Cd1 Cu2 O6 Sn3 (space group P4mm) by LDA (remark: doubtful) => largest local magnetic moment (spin contribution) 0.003 Bohr magnetons
HfTi2VO8 (space group P-4m2) by HSE06 => largest local magnetic moment (spin contribution) 1.004 Bohr magnetons
La1 Nd1 O3 (space group P3m1) by PBEsol => largest local magnetic moment (spin contribution) 2.795 Bohr magnetons
Sr4Mn3F14 (space group P-62m) by PBE+U => largest local magnetic moment (spin contribution) 4.670 Bohr magnetons
4H-barium manganite (space group P63/mmc), under biaxial strain of +3% in the (11-20) plane by HSE06 (remark: not the ground state) => largest local magnetic moment (spin contribution) 3.011 Bohr magnetons; vs measured: BaMnO3 (P63cm): ordered moment = 1.31 μB (for Mn, at 1.7 K, by neutron diffraction, on a powder)
BaSrNiO3 (space group Imm2) by PBE => largest local magnetic moment (spin contribution) 0.130 Bohr magnetons
KMgNiO6I (space group P312), +2.4% biaxial strain in the (0001) plane by HSEsol => largest local magnetic moment (spin contribution) 1.705 Bohr magnetons
Fe9 In2 La1 (space group P4/mbm) by PBE => largest local magnetic moment (spin contribution) 2.520 Bohr magnetons
filled skutterudite LaFe4Sb12 by PBE => largest local magnetic moment (spin contribution) 0.330 Bohr magnetons
Fe2 S4 Zn1 (space group Fd-3m) by PBEsol => largest local magnetic moment (spin contribution) 0.909 Bohr magnetons
Cu1 O6 Pb2 Te1 (space group I4/m) by PBEsol => largest local magnetic moment (spin contribution) 0.586 Bohr magnetons
FeGaO2Br2, sheet by PBEsol => largest local magnetic moment (spin contribution) 3.654 Bohr magnetons
sodium cobalt oxide (space group Pmmn) by PBEsol (remark: doubtful) => largest local magnetic moment (spin contribution) 0.640 Bohr magnetons, ΔE (vs. R-3m phase) 141.9 meV per atom
cubic rubidium manganese fluoride by LDA => largest local magnetic moment (spin contribution) 4.763 Bohr magnetons
double perovskite Ba2FeMoO6 (space group Fm-3m) by HSE06 => largest local magnetic moment (spin contribution) 3.920 Bohr magnetons; vs measured: ordered moment = 4.1 μB (for Fe, give or take 0.1, at 10 K, by neutron diffraction, on a powder)
Fe2 Lu1 O4 (space group C2/m), (001) in-plane biaxial strain of +2%, no out-of-plane cell relaxation by PBE => largest local magnetic moment (spin contribution) 3.624 Bohr magnetons, E(ε) − E(0) 10.05 meV per atom, mean in-plane normal stress in the tension-positive convention 6.580 GPa